{"formula": "ordered AtBr₂.₅Cl₀.₅", "sg": "Cm", "xc": "SCAN+rVV10", "average volume per atom [Å3/atom]": 34.4}
{"formula": "ordered Sc₂Si₁.₅Ge₀.₅O₇", "sg": "P1", "xc": "PBEsol", "average volume per atom [Å3/atom]": 11.6}
{"formula": "HfZr2SnO8", "sg": "P-42m", "xc": "AM05", "average volume per atom [Å3/atom]": 11.2}
{"formula": "Cs₂NaAs", "sg": "P6₃/mmc", "xc": "r2SCAN", "average volume per atom [Å3/atom]": 40.7}
{"formula": "HoNi₂B₂C (holmium nickel borocarbide)", "sg": "I4/mmm", "xc": "SevenNet-0 (machine-learned potential)", "average volume per atom [Å3/atom]": 10.8}
{"formula": "BaAg₂Sb₂", "sg": "P4/nmm", "xc": "SevenNet-0 (machine-learned potential)", "average volume per atom [Å3/atom]": 28.2}
{"formula": "Ba₂IrO₄", "sg": "I4/mmm", "xc": "PBEsol", "average volume per atom [Å3/atom]": 15.0}
{"formula": "LaY₃Sn₄", "sg": "Cm", "xc": "r2SCAN+SOC", "average volume per atom [Å3/atom]": 28.8}
{"formula": "Hf2As", "sg": "P-62m", "xc": "r2SCAN+SOC", "average volume per atom [Å3/atom]": 19.0}
{"formula": "Zr4Pd4In2BiSb", "sg": "I-4", "xc": "PET-OMAD-S (machine-learned potential)", "average volume per atom [Å3/atom]": 21.2}
{"formula": "ZrNiBi", "sg": "F-43m", "xc": "PBEsol", "average volume per atom [Å3/atom]": 19.8}
{"formula": "Mn3Si", "sg": "Fm-3m", "xc": "PBEsol", "remark": "doubtful", "average volume per atom [Å3/atom]": 10.8, "measured": "volume 11.71 Å³/atom (diffraction)"}
{"formula": "Lu3Ru2Ni", "sg": "P4/mmm", "xc": "r2SCAN", "average volume per atom [Å3/atom]": 18.0}
{"formula": "TaAg₂Cu", "sg": "P4/mmm", "xc": "EAM (force field)", "remark": "doubtful: it relaxed to a cell whose proportions differ from the given one's by over 8%", "average volume per atom [Å3/atom]": 16.2}
{"formula": "ordered GaAlSTe₀.₅Se₁.₅", "sg": "P1", "xc": "PBEsol", "average volume per atom [Å3/atom]": 24.8}
{"formula": "Ba₂Ti₂PN₃", "sg": "Imma", "xc": "MACE-MPA-0 (machine-learned potential)", "average volume per atom [Å3/atom]": 18.6}
{"formula": "Ir3InAl2", "sg": "P4/mmm", "xc": "PBEsol", "average volume per atom [Å3/atom]": 14.4}
{"formula": "LiCaGaF₆", "sg": "P312", "xc": "r2SCAN", "average volume per atom [Å3/atom]": 12.1}
{"formula": "LaAu2GaSi", "sg": "P4/nmm", "xc": "PBEsol", "average volume per atom [Å3/atom]": 19.7}
{"formula": "Mn₂Fe₂Ni₂Pd", "sg": "Imm2", "xc": "PBEsol", "remark": "doubtful", "average volume per atom [Å3/atom]": 11.1}
{"formula": "ordered Hf₂NiAs₀.₅P₀.₅", "sg": "P-1", "xc": "PBEsol", "average volume per atom [Å3/atom]": 16.2}
{"formula": "CdSnBiSb", "sg": "I212121", "xc": "PET-MAD-S 1.6 (machine-learned potential)", "average volume per atom [Å3/atom]": 36.5}
{"formula": "NpIrSn", "sg": "P-62m", "xc": "SevenNet-0 (machine-learned potential)", "average volume per atom [Å3/atom]": 21.3}
{"formula": "Rb₂TcBr₂I₄", "sg": "C2/m", "xc": "MACE-MPA-0 (machine-learned potential)", "average volume per atom [Å3/atom]": 41.3}
{"formula": "Pb₃ZnSTe₃", "sg": "Amm2", "xc": "PBEsol", "average volume per atom [Å3/atom]": 30.9}
{"formula": "Sc₂Mn₃Zn₄", "sg": "Fmmm", "xc": "HSE06", "average volume per atom [Å3/atom]": 14.5}
{"formula": "La4PdPS2", "sg": "P2/m", "xc": "PET-OMAD-S (machine-learned potential)", "average volume per atom [Å3/atom]": 25.8}
{"formula": "Y5CS5", "sg": "C2/m", "xc": "LDA", "average volume per atom [Å3/atom]": 20.6}
{"formula": "BaO3", "sg": "Aea2", "xc": "HSE06", "average volume per atom [Å3/atom]": 17.0}
{"formula": "BaAg2HfSe4", "sg": "I222", "xc": "PET-OMat-S (machine-learned potential)", "average volume per atom [Å3/atom]": 29.2}
{"formula": "Hf2ZrCrN4", "sg": "Pmmm", "xc": "PBEsol", "average volume per atom [Å3/atom]": 10.9}
{"formula": "Hf₂NiP", "sg": "P2₁/m", "xc": "PBEsol", "average volume per atom [Å3/atom]": 15.8}